DFT results

With CHGNet 0.3.0+D3(BJ) (machine-learned potential), we obtain for rock-salt sodium bromide (at a pressure of 6 GPa) a volume of 22.1 Å³ per atom. Experiment gives NaBr (Fm-3m) at ambient pressure a volume of 26.64 Å³/atom (diffraction).
With PBE+U, we obtain for AgNiSnO4 (Imma) a largest spin moment on one atom of 1.690 μB.
Calculations on SrY2Si2 (P4mm) with TASK (remark: doubtful) yield a mean electron effective mass of 1.37 electron masses.
Calculations on Cd5ZnS6 (P3m1) ((0001) in-plane biaxial strain of +1%) with CHGNet 0.3.0 (machine-learned potential) yield an energy relative to the unstrained cell of 0.831 meV/atom and a mean in-plane stress, positive in tension of 0.546 GPa.
With DFT (PBEsol), we obtain for Na3ScF6 (P21/c) a formation energy of -3.27 eV per atom.
With DFT (PBEsol), we obtain for ordered Sn0.25Ge0.25Si0.5O2 (Imm2) a volume of 9.3 Å³ per atom.
Calculations on ordered Mg0.5Zn0.5F2 (Cmmm) with DFT (PBE) (remark: doubtful) yield a lowest optical phonon at the zone centre (negative if imaginary) of 78.42 cm⁻¹.
With MACE-MPA-0 (machine-learned potential), we obtain for rutile ruthenium oxide (remark: without LO-TO splitting) a highest zone-center phonon frequency of 571 cm⁻¹. Experiment gives it a highest zone-centre phonon of 716 cm⁻¹ (rutile, single crystal, B2g, highest of Raman-active modes only, Raman scattering).
Calculations on Cd2SnGeO6 (R3) with PBE+D3 yield a hole mass (harmonic mean over directions) of 2.038 m_e.
Calculations on NaBaSnBiO6 (F-43m) with TPSS (remark: doubtful: it includes the strain energy of another functional's geometry) yield a formation energy of -1.68 eV per atom.
With DFT (r2SCAN), we obtain for Ru2FeTa (Fm-3m) a net magnetic moment of 1.18 μB per atom.
With DFT (r2SCAN), we obtain for Pb2HfRuO6 (I4mm) a net magnetic moment of 0.20 μB per atom.
Calculations on CoFe (Cmm2) (+1.5% biaxial strain in the (010) plane) with DFT (PBEsol) yield a longest distance from Co to its first shell of neighbours of 2.451 Å and a strain normal to the (010) plane of -1.182 %.
With PET-OMat-S (machine-learned potential), we obtain for Si9Ge3N16 (P1) a shear modulus (Hill average) of 119.6 GPa, a Young's modulus (Hill average) of 299.8 GPa, a Poisson's ratio (Hill average) of 0.253, a longitudinal speed of sound in a polycrystal of 9.905 km/s, a transverse speed of sound in a polycrystal of 5.694 km/s and an elastic Debye temperature of 842.3 K.
Calculations on ordered ZnS0.5Se0.5 (P3m1) (+3% axial strain along [11-20] at fixed cross-section) with HSE06@PBE yield a computed smallest direct gap of 2.319 eV.
With DFT-LDA, we obtain for K5TeCl3 (P-62m) a mean electron effective mass of 0.40 electron masses.
Calculations on PbMn5SeTe5 (P3m1) with MACE-MPA-0 (machine-learned potential) yield a volume of 33.7 Å³ per atom.
With HSE06@PBE, we obtain for Cd2SeTe (R3m) a computed smallest direct gap of 0.927 eV.
With DFT (PBEsol), we obtain for In2VPO8 (Amm2) (+3.6% biaxial strain in the (001) plane, other dimensions held) (remark: doubtful) a hole mass (harmonic mean over directions) of 2.530 m_e.
Calculations on Co3InPbS2 (R-3m) ((0001) in-plane biaxial strain of -4.5%) with PET-OMat-S (machine-learned potential) yield an energy relative to the unstrained cell of 42.71 meV/atom and a mean in-plane stress, positive in tension of -10.34 GPa.
With DFT (PBEsol), we obtain for NaLi2Sc3N3Cl3 (Cm) ((010) in-plane biaxial strain of +1.2%) an energy relative to the unstrained cell of 1.715 meV/atom and a mean in-plane stress, positive in tension of 1.526 GPa.
Calculations on MgNb2 (P63/mmc) with DFT (PBE) yield a density of states within about 0.2 eV of the Fermi level of 0.729 states/eV per atom.
With DFT (PBE), we obtain for Cs2PbSnCl6 (P4/mmm) a lowest optical phonon at the zone centre (negative if imaginary) of -51.88 cm⁻¹.
Calculations on an ultrathin sheet of AgP2BiS6 (in the AgP2BiSe6 lattice) with DFT (PBE) (remark: doubtful: a control may not isolate what it is meant to, or may not be quite as described) yield a lowest optical phonon at the zone centre (negative if imaginary) of 36.55 cm⁻¹.